Computed values

We ran WC on AlB2-type TaB<sub>2</sub> (P6/mmm, no. 191) and found that its density of states N(E) averaged over approximately E<sub>F</sub> ± 0.2 eV is 0.323 states/eV per atom and its ⟨v<sub>F</sub>⟩ is 8.881 10⁵ m/s.
We ran revPBE on tetragonal TaNbC<sub>2</sub> (P4/nmm, no. 129) (at the lattice parameters of HfTaC<sub>2</sub>) and found that its density of states N(E) averaged over approximately E<sub>F</sub> ± 0.2 eV is 0.363 states/eV per atom.
When Na (Im-3m) (+6.75% shear strain between [110] and [001]) is calculated with r²SCAN, the density of states N(E) averaged over approximately E<sub>F</sub> ± 0.2 eV is 0.445 states/eV per atom, the ⟨v<sub>F</sub>⟩ is 11.16 10⁵ m/s, the orientationally averaged unscreened plasma frequency is 6.121 eV, the ⟨ρλ⟩ (orientational average) is 14.26 10⁻¹⁶ Ω m², the strain energy E<sub>s</sub> is 2.340 meV/atom and the shear stress is 0.362 GPa. As measured, unstrained Na (Im-3m) has a plasma energy of 5.7 eV (Drude fit to optical data).
When tetragonal MoTiC (I4<sub>1</sub>md, no. 109) is calculated with optB88-vdW, the density of states N(E) averaged over approximately E<sub>F</sub> ± 0.2 eV is 0.708 states/eV per atom.
When L12 Pt3Sn (Pm-3m) is calculated with LDA, the density of states N(E) averaged over approximately E<sub>F</sub> ± 0.2 eV is 0.297 states/eV per atom and the ⟨v<sub>F</sub>⟩ is 3.162 10⁵ m/s.
When Ni2Si (I4/mmm) is calculated with GGA-PBEsol, the density of states N(E) averaged over approximately E<sub>F</sub> ± 0.2 eV is 0.412 states/eV per atom, the ⟨v<sub>F</sub>⟩ is 6.453 10⁵ m/s, the VRH shear modulus G is 49.14 GPa, the Young's modulus E in the Hill approximation is 135.4 GPa, the elastic constant C<sub>11</sub> is 228.3 GPa and the elastic constant C<sub>12</sub> is 160.3 GPa. As measured, Ni2Si (Pnma) has a Young's modulus of 160.88 GPa.
When rhombohedral Al<sub>2</sub>W<sub>3</sub>Ti<sub>3</sub> (R32, no. 155) is calculated with WC, the density of states N(E) averaged over approximately E<sub>F</sub> ± 0.2 eV is 1.115 states/eV per atom.
We ran GGA-PBEsol on gray antimony (Sb) (at p = 1 GPa) (remark: doubtful) and found that its density of states N(E) averaged over approximately E<sub>F</sub> ± 0.2 eV is 0.079 states/eV per atom, its orientationally averaged unscreened plasma frequency is 2.655 eV, its basal-plane Drude plasma energy ħω_p is 2.949 eV, its ⟨ρλ⟩ (orientational average) is 66.19 10⁻¹⁶ Ω m², its in-plane ρλ product is 55.79 10⁻¹⁶ Ω m² and its c-axis resistivity–mean free path product is 105.5 10⁻¹⁶ Ω m².
When A15 V<sub>3</sub>Si is calculated with GGA-PBE, the density of states N(E) averaged over approximately E<sub>F</sub> ± 0.2 eV is 1.515 states/eV per atom.
We ran GGA-PBEsol on trigonal NbHfC<sub>2</sub> (P-3m1, no. 164) and found that its density of states N(E) averaged over approximately E<sub>F</sub> ± 0.2 eV is 0.335 states/eV per atom, its ⟨v<sub>F</sub>⟩ is 5.262 10⁵ m/s, its VRH shear modulus G is 156.5 GPa, its Young's modulus E in the Hill approximation is 389.9 GPa, its elastic constant C<sub>11</sub> is 474.6 GPa and its elastic constant C<sub>12</sub> is 134.4 GPa.
We ran revPBE+D3(BJ) on hcp Li (P6<sub>3</sub>/mmc, no. 194) ([0001] axis strained by +3%, remaining dimensions unchanged) and found that its density of states N(E) averaged over approximately E<sub>F</sub> ± 0.2 eV is 0.458 states/eV per atom, its ⟨v<sub>F</sub>⟩ is 7.822 10⁵ m/s, its orientationally averaged unscreened plasma frequency is 6.834 eV, its basal-plane Drude plasma energy ħω_p is 6.941 eV, its free-carrier plasma energy in the c direction is 6.615 eV and its ⟨ρλ⟩ (orientational average) is 8.875 10⁻¹⁶ Ω m². As measured, unstrained Li (Im-3m) has a plasma energy of 6.4 eV (by fitting optical data) and a plasma energy of 6.4 eV (Drude fit to optical data).
When B1 NbC (at p = 10 GPa) is calculated with GGA-PBE, the density of states N(E) averaged over approximately E<sub>F</sub> ± 0.2 eV is 0.366 states/eV per atom, the ⟨v<sub>F</sub>⟩ is 8.037 10⁵ m/s, the orientationally averaged unscreened plasma frequency is 7.488 eV and the ⟨ρλ⟩ (orientational average) is 7.123 10⁻¹⁶ Ω m².